PET-OMat-S (machine-learned potential) predicts that ordered Si₁.₅Ge₁.₅N₄ in Pm has an atomic volume of 12 Å^3/atom.
PBE gives the (010) surface plane of GaCuSeTe in Cc (8.2-Å-thick slab) (remark: doubtful: it includes the strain energy of another functional's geometry) a surface energy γ of 0.3 J/m2.
rev-vdW-DF2 gives an ultrathin sheet of SnCuO₂ in P4mm (thickness 1 layer) an energy of cleavage of 0.2 J/m2.
MACE-MPA-0 (machine-learned potential) gives the (110) surface plane of silica (SiO₂) in I-4 (12.5-Å-thick slab) (remark: doubtful) a surface energy γ of 1.6 J/m2. Experimentally, SiO2 (amorphous) has a mean surface energy of 0.259 J/m² (296 K, surface enthalpy, dried precipitated silica gel, heat of solution calorimetry).
HSE06 gives an ultrathin sheet of r-boron nitride (thickness 1 layer) a calculated band-gap energy of 5.6 eV. In experiments on BN (R3m), the optical gap is 6.15 eV (film, 1 layer, 4 K, deep-UV reflectance contrast).
LDA predicts that a (0001) slab of SnPb₃ (≈11 Å thick, Pb → Cu substitution at the outermost Pb sites) has a work function of 4.7 eV.
PBE predicts that the (001) surface plane of Al₂CuAg₂ in C2/m (9.3-Å-thick slab) has a nearest-neighbor distance averaged over all atoms of 2.654 Å, a vertical distance between the film's topmost and bottommost nuclei of 7.775 Å and a shortest nearest-neighbor distance of 2.611 Å.
PBEsol predicts that the (0001) surface plane of AuLi₂P in P6₃/mmc (15.6-Å-thick slab) (remark: doubtful: it includes the strain energy of another functional's geometry) has a surface energy γ of 0.5 J/m2.
PBEsol gives L12 AlCu3 in Pm-3m a calculated band-gap energy of 0.0 eV.
r²SCAN predicts that the (10-10) surface plane of CrTiP in P-62m (5.5-Å-thick slab) (remark: doubtful: it includes the strain energy of another functional's geometry) has a surface energy γ of 2.6 J/m2.
PBE predicts that an ultrathin sheet of BiSbSeTe₂ in P2₁/m (2L) has a calculated minimum direct band gap of 0.568 eV.
PBEsol predicts that the (110) surface plane of CoFe₂Mn in P4mm (7.9-Å-thick slab) has a work function of 4.9 eV.
rev-vdW-DF2 gives SnGeSi₆O₁₆ in C2/m an E_form of -2.5 eV/atom.
rSCAN predicts that ReMoS₂Te₂ in Imm2 has a near-Fermi-level density of states (DOS, window half-width ≈ 0.4 eV) of 0.377 states/eV per atom.
SevenNet-l3i5 (machine-learned potential) gives Zn₇HgSeS₇ in Pm an E_form of -0.7 eV/atom.
LAK gives an ultrathin sheet of Sn₂S₂SeTe (remark: doubtful) an EA of 5.0 eV.
PBE gives the (11-20) surface plane of SnPbSTe in R3m (6.5-Å-thick slab) an EA of 3.8 eV.
PBEsol gives substitutional Cl on the S site in manganese sulfide (MnS) in R-3m (1-in-14 replacement) a calculated largest energy gap near the Fermi level of 0.633 eV and a calculated electronic gap between occupied and empty levels of 0.000 eV.
PBEsol gives Au2Ag7In2Sn in Amm2 a density ρ of 11.28 g/cc, a nearest-neighbor distance averaged over all atoms of 2.874 Å, an a-axis lattice constant of 9.328 Å, a b-axis lattice constant of 3.046 Å, a unit cell dimension c of 15.51 Å and an average distance between Sn and its 12 nearest neighbours of 3.003 Å.
LDA gives rock salt tantalum carbide an a-axis lattice constant of 4.410 Å, a density ρ of 14.94 g/cc, a nearest-neighbor distance averaged over all atoms of 2.205 Å and an average distance between C and its 6 nearest neighbours of 2.205 Å. When it is measured, a = 4.456 Å and the density is 14.48 g/cm³ (theoretical density).
PBE+D3 predicts that Pb₂KCs₃O₆ in Pm (remark: doubtful: it includes the strain energy of another functional's geometry) has an energy relative to the composition-weighted average of Cs₂PbO₃ and K₂PbO₃ in their Cmcm forms of 5.961 meV atom⁻¹.
PBEsol predicts that a neutral vacancy on the Zn sublattice (site 2 of 4) in ordered ZnS₀.₇₅Se₀.₂₅ in P3m1 (32-atom simulation cell) has a mean outward NN displacement Δr around the defect of -0.092 Å and a maximum atomic displacement in the host lattice of 0.208 Å.
PBEsol predicts that the (010) surface of In2GaSb3 in Imm2 (20.3 Å film) has a surface energy γ of 0.5 J/m2.
r2SCAN+D3(BJ) gives Ga₆InAlAs₈ in Pm (remark: doubtful: it includes the strain energy of another functional's geometry) an E_form of -0.4 eV/atom.
PET-OMAD-S (machine-learned potential) gives InHgPt in P4₂/mmc an E_form of -0.2 eV/atom.
PBE gives a neutral Nb-on-Y antisite defect in Mo₄NbY in F-43m (24-atom supercell, elemental reference states) (remark: doubtful: it includes the strain energy of another functional's geometry) a formation energy E_f of -0.1 eV.
r²SCAN gives a (001) slab of Ag₂Sc (thickness t ≈ 14 Å) a work function of 4.4 eV.
RPBE gives the (100) surface plane of CuAgAs₂S₂ in Pmn2₁ (7.6-Å-thick slab) (remark: doubtful: it includes the strain energy of another functional's geometry) a surface energy γ of 0.2 J/m2.
PBEsol gives the (100) surface plane of ordered Sc₀.₆In₀.₄N in C2/m (13.8-Å-thick slab) a surface energy γ of 2.5 J/m2.
PBE0@PBE predicts that the (0001) surface of Ba3GaN3 in P63/m (11.4 Å film) has a calculated band-gap energy of 2.2 eV.
HSE06 gives Te substituting for Se in NaCrSe2 in R-3m (1 in 14) a calculated largest energy gap near the Fermi level of 1.329 eV, a calculated electronic gap between occupied and empty levels of 1.329 eV, a total spin moment m_s of the cell of 21 Bohr magnetons and a maximum local spin moment of 3.071 Bohr magnetons.
PBE gives a neutral Zr-on-Ti antisite defect (site 1 of 2) in Ti₂ZrHfO₈ in Pm (24-atom simulation cell) a mean outward NN displacement Δr around the defect of 0.099 Å and a maximum atomic displacement in the host lattice of 0.485 Å.